First-principles data

[HSE06+D3] monoclinic Mo3Se8W [Pm]: crystallographic density D_x = 7.563 g cm⁻³, average nearest-neighbor distance ⟨d_NN⟩ = 2.507 angstrom
[B1WC] rhombohedral S2Sn [R-3m], uniaxial strain ∥ [1-100]: +2.4%, transverse dimensions constant: calculated band gap = 2.08 eV; vs measured: unstrained S2Sn (2H): band gap 2.18 eV
[MACE-MPA-0 (machine-learned potential)] rhombohedral In7Te10 [R32], +0.75% (0001) biaxial strain: cell volume per atom = 40.0 Å3/atom; vs measured: unstrained In7Te10 (R32): volume 35.52 Å³/atom (diffraction)
[HSE06+D3(BJ)] monoclinic C6H21AlN3P [Cc]: cell volume per atom = 8.9 Å3/atom
[rev-vdW-DF2] monoclinic BrC3N [P21/m]: conduction-band effective mass = 0.99 m_0
[rVV10] MgAgZn2Se4 [P1] (remark: doubtful: it includes the strain energy of another functional's geometry): energy relative to the I-42m ordering = -6.510 meV/atom
[revTPSS] NiAgB2Br8 [P-3m1]: spin polarization around the Fermi energy = -98.69 %, largest on-site spin moment = 0.904 Bohr magnetons
[hybrid DFT (HSE06)] tetragonal CdF6Hf [P4/mmm], P4/mmm-ordered, unlike-pair fraction 67%: strong-absorption edge at α = 10 × 10⁴ cm⁻¹ = 8.376 eV, reflectivity R(λ = 589 nm) = 2.488 %, n at 589 nm = 1.375, extinction coefficient at 589 nm = 0.000, n at 193 nm = 1.474, extinction coefficient at 193 nm = 0.000
[DFT (PBEsol)] cubic NNi8 [Fm-3m], +1.5% uniaxial strain parallel to [001]: energy relative to the unstrained structure = 1.214 meV/atom, longitudinal stress in uniaxial tension (+) or compression (−) = 2.595 GPa
[hybrid DFT (HSE06)] monoclinic IrSi [P21/c], biaxially strained by +2.4% in the (001) plane, cell otherwise fixed: energy relative to the unstrained structure = 27.06 meV/atom, average in-plane stress (tensile positive) = 12.43 GPa
[r2SCAN+rVV10] Ge2SeTe [P21/m]: cell length a = 4.359 angstrom, b = 4.035 angstrom, unit cell dimension c = 11.85 angstrom, crystallographic density D_x = 5.686 g cm⁻³, average nearest-neighbor distance ⟨d_NN⟩ = 2.625 angstrom, conventional unit cell angle β = 99.65 deg
[hybrid DFT (HSE06)] orthorhombic Cl5KNa4 [Immm]: calculated band gap = 6.30 eV
[SCAN0] CdZn2HgSe3Te [Cc] (remark: doubtful: it includes the strain energy of another functional's geometry): ΔE relative to the Cm ordered structure (67% unlike pairs) = 7.532 meV/atom
[DFT (PBEsol)] monoclinic Ag2CuNiO4 [P2/m] (remark: doubtful): cell volume per atom = 11.4 Å3/atom
[MS-B86bl] cubic Li7Pt [Fm-3m]: calculated band gap = 0.00 eV
[DFT-LDA] monoclinic C6H21GaN3P [Cc]: conduction-band effective mass = 0.91 m_0
[hybrid DFT (HSE06)] ScCrFe2C [P4/mmm]: electronic DOS in a window of about ±0.2 eV centered on the Fermi energy = 0.325 states/eV per atom, spin polarization around the Fermi energy = -14.05 %, largest on-site spin moment = 2.517 Bohr magnetons
[DFT (PBEsol)] rhombohedral AsSbSc2 [R-3m]: electronic DOS in a window of about ±0.2 eV centered on the Fermi energy = 0.199 states/eV per atom, average Fermi velocity = 6.691 10⁵ m/s, arithmetic mean of the Voigt and Reuss shear moduli = 44.09 GPa, E_VRH = 112.1 GPa, total energy with respect to the P63/mmc structure = 6.98 meV/atom, Hill-averaged Poisson ratio = 0.271
[DFT (PBEsol)] hexagonal CoGe2Ir3 [P-6m2], under an applied pressure of 8 GPa: electronic DOS in a window of about ±0.2 eV centered on the Fermi energy = 0.590 states/eV per atom
[BEEF-vdW] tetragonal CdHfMg2 [P4/mmm]: calculated band gap = 0.00 eV
[DFT-LDA] tetragonal CdPbSe2 [I-42d]: directionally averaged hole effective mass (harmonic mean) = 0.716 m_0
[DFT (r2SCAN)] orthorhombic Ag2GeO4Pb [I222], under an applied pressure of 16 GPa: cell length a = 5.728 angstrom, b = 5.855 angstrom, unit cell dimension c = 6.219 angstrom, crystallographic density D_x = 8.910 g cm⁻³, average nearest-neighbor distance ⟨d_NN⟩ = 1.964 angstrom, minimum first-shell distance around Ag = 2.202 angstrom
[HSE06+D3(BJ)] monoclinic F8IO2Sb [P21/c]: calculated lowest direct band-gap energy E_dir = 4.965 eV
[WC] cubic CoGeV [F-43m] (remark: doubtful): directionally averaged hole effective mass (harmonic mean) = 1.418 m_0